Computed values

Formula & Symmetry & System & experiment & Method & Remark & Result \\
\hline
orthorhombic Co & Cmcm & - & Co (P63/mmc): ordered moment 1.71 μB (powder, for Co) & DFT-PBEsol & - & density of states within about 0.2 eV of the Fermi level 1.032 states/eV per atom; mean Fermi velocity 3.146 10⁵ m/s; spin polarisation near the Fermi level -67.07 %; largest spin moment on one atom 1.706 μB; energy relative to the I4/mmm structure 176.7 meV/atom \\
monoclinic RuPdGe$_2$ & P2$_1$ & - & - & DFT-r2SCAN & doubtful & density of states within about 0.2 eV of the Fermi level 0.144 states/eV per atom \\
Fe5Ni & Cmmm & at 7.5 GPa & - & DFT-PBE & - & magnetic moment 2.25 μB per atom \\
ordered AlSe$_{0.5}$S$_{0.5}$ & - & 2D sheet, cell parameters taken from Ga$_2$SeS & - & PBE+D3 & - & calculated smallest direct gap 2.645 eV \\
BaI2 & P-3m1 & - & - & PBE+D4 & doubtful: it includes the strain energy of another functional's geometry & energy relative to the P-62m structure 94.22 meV/atom \\
fcc Cu & - & - & C44 75.39 GPa (single crystal, 300 K) & DFT-PBE & - & elastic constant C44 87.32 GPa \\
CdIn2GeO6 & P-6m2 & - & - & MACE-MPA-0 (machine-learned potential) & - & shear modulus (Hill average) 27.47 GPa; Young's modulus (Hill average) 74.06 GPa; elastic constant C11 188.1 GPa; elastic constant C12 152.1 GPa; elastic constant C13 44.71 GPa; elastic constant C33 62.10 GPa \\
beta-Sn & I41/amd & +1.5% biaxial strain in the (001) plane & unstrained Sn (I41/amd): volume 27.05 Å³/atom (diffraction) & DFT-PBEsol & - & volume 27.2 Å³ per atom \\
monoclinic Mg$_3$Ni$_3$VO$_8$ & C2/m & - & - & PBE+U & - & calculated gap between filled and empty bands at the mesh's k-points, which can be wider than the band gap (0 if under 0.1 eV) 1.66 eV \\
wurtzite HgS & P6$_3$mc & - & HgS (α (cinnabar), P3121): bulk modulus 19.4 GPa (298 K) & Stillinger-Weber (force field) & - & bulk modulus 69 GPa \\
B2 PdIn & - & - & - & MACE-MPA-0 (machine-learned potential) & - & volume 17.8 Å³ per atom \\
AgScSe2 & I41/amd & -1% uniaxial strain along [110] & unstrained AgScSe2 (orthorhombic, AgErSe2 type, P212121): density 5.33 g/cm³ (X-ray density) & DFT-PBE & - & lattice constant a 5.468 Å; lattice constant c 12.15 Å; density 5.684 g/cm³; mean distance to the nearest neighbour 2.717 Å; shortest distance from Sc to its first shell of neighbours 2.704 Å; longest distance from Sc to its first shell of neighbours 2.754 Å \\